Computed values

## B20 RuGe in P213, Be substituting for Ru, 12.5% Be
hybrid DFT (HSE06) results
calculated largest eigenvalue gap in the neighborhood of the Fermi level: 0.378 eV
calculated E_gap (HOMO-LUMO): 0.378 eV
experiment: undoped RuGe (B20 cubic, P213): band gap = 0.15 eV (ceramic, electrical resistivity)

## Fe5Co2Ni in R3m, Ag substituting for Fe (site 2 of 5), 1 in 20
r2SCAN+rVV10 results
remark: doubtful: it includes the strain energy of another functional's geometry
substitutional energy: 1.1 eV

## orthorhombic Ba2AuSe in Pmmn, no. 59, (010) face, film 13.1 angstroms in thickness
DFT (r2SCAN) results
density of states within about 0.2 eV of the Fermi energy: 0.679 states/eV per atom

## SrPd2Si2 in I4/mmm, (100) surface, 6.4 Å film
hybrid DFT (HSE06) results
work function: 3.5 eV